Simulation summary

At the PBEsol level, SiO<sub>2</sub> [C2, #5] (+0.75% uniaxial strain along [100]) (remark: without LO-TO splitting) shows a highest zone-center phonon of 1171 cm⁻¹. In experiments on unstrained SiO2 (rutile (stishovite), P42/mnm), the highest zone-centre phonon is 967 cm⁻¹ (Raman scattering).
At the r²SCAN level, BaSrBiVO<sub>6</sub> [R3, #146] (on the lattice of BaSrBiSbO6) (remark: without LO-TO splitting) shows a highest zone-center phonon of 762 cm⁻¹.
According to SG4, RbAgSe [P4/nmm, #129] (remark: without LO-TO splitting) has a highest zone-center phonon of 137 cm⁻¹.
According to LDA, InY<sub>2</sub>Ag [P4/mmm, #123] (remark: without LO-TO splitting) has a highest zone-center phonon of 158 cm⁻¹.
According to PET-OMAD-S+D3(BJ) (machine-learned potential), BaCdOS [P6<sub>3</sub>mc, #186] (remark: without LO-TO splitting) has a highest zone-center phonon of 516 cm⁻¹.
According to GFN1-xTB (tight binding), NaCl-type GaN (-2% biaxial strain in the (111) plane) (remark: without LO-TO splitting) has a highest zone-center phonon of 130 cm⁻¹. In the lab, unstrained GaN (F-43m) shows a highest zone-centre phonon of 552 cm⁻¹.
At the r2SCAN+rVV10 level, NiS<sub>2</sub> [P-3m1, #164] (remark: without LO-TO splitting) shows a highest zone-center phonon of 364 cm⁻¹. Experiment gives NiS2 (Pa-3) a highest zone-centre phonon of 490 cm⁻¹ (Raman).
According to PBEsol, Mg<sub>2</sub>ZnSSe<sub>2</sub> [Cmc2<sub>1</sub>, #36] (remark: without LO-TO splitting) has a highest zone-center phonon of 333 cm⁻¹.
At the PET-OMat-S (machine-learned potential) level, Cd3Hg2Zn2Te7 [R3m] (remark: without LO-TO splitting) shows a highest zone-center phonon of 172 cm⁻¹.
At the Stillinger-Weber (force field) level, Cd<sub>2</sub>Hg<sub>2</sub>SeS<sub>2</sub>Te [Pm, #6] (+2% uniaxial strain along [010], other dimensions held) (remark: without LO-TO splitting) shows a highest zone-center phonon of 350 cm⁻¹.
According to HSE06, YZn<sub>2</sub>Ga<sub>2</sub> [I4/mmm, #139] (remark: without LO-TO splitting) has a highest zone-center phonon of 259 cm⁻¹.
At the r²SCAN level, ordered ZnS<sub>0.2</sub>Se<sub>0.8</sub> [R3m, #160] (-1.2% biaxial strain in the (11-20) plane) (remark: without LO-TO splitting) shows a highest zone-center phonon of 325 cm⁻¹.
According to PBEsol, Cd<sub>3</sub>SeTe<sub>2</sub> [P3m1, #156] (remark: without LO-TO splitting) has a highest zone-center phonon of 179 cm⁻¹.
According to HSE06, CaMg<sub>2</sub>Sb<sub>2</sub>O<sub>8</sub> [P-3, #147] (remark: without LO-TO splitting) has a highest zone-center phonon of 947 cm⁻¹.
According to HSE06, LaScNi<sub>2</sub>Sn<sub>2</sub> [P-3m1, #164] (+1.5% shear strain between [11-20] and [0001]) (remark: without LO-TO splitting) has a highest zone-center phonon of 236 cm⁻¹.
At the r2SCAN+D3(BJ) level, 1T-HfSe<sub>2</sub> (remark: without LO-TO splitting) shows a highest zone-center phonon of 223 cm⁻¹.
According to PET-MAD-S 1.6 (machine-learned potential), FrRbK2OCl2 [I4mm] (remark: without LO-TO splitting) has a highest zone-center phonon of 273 cm⁻¹.
According to r²SCAN, B7P2As3Sb2 [R3m] (+2.4% biaxial strain in the (11-20) plane) (remark: without LO-TO splitting) has a highest zone-center phonon of 730 cm⁻¹.
According to GFN1-xTB (tight binding), ordered GaAs<sub>0.8</sub>Sb<sub>0.2</sub> [I-4m2, #119] (remark: without LO-TO splitting) has a highest zone-center phonon of 240 cm⁻¹.
At the HISS level, rhombohedral RaPbSe2 [No. 166] (remark: without LO-TO splitting) shows a highest zone-center phonon of 144 cm⁻¹.
According to r²SCAN, W<sub>2</sub>B<sub>3</sub> [Imm2, #44] (remark: without LO-TO splitting) has a highest zone-center phonon of 824 cm⁻¹.
According to r2SCAN+D3(BJ), GaCl2I [P-1] (at 1 GPa) (remark: without LO-TO splitting) has a highest zone-center phonon of 420 cm⁻¹.
According to r²SCAN, Li<sub>2</sub>MgSnS<sub>4</sub> [P2/m, #10] (remark: without LO-TO splitting) has a highest zone-center phonon of 360 cm⁻¹.
At the PBEsol level, AlRhF<sub>6</sub> [R-3, #148] (+3% uniaxial strain along [1-100], other dimensions held) (remark: without LO-TO splitting) shows a highest zone-center phonon of 644 cm⁻¹.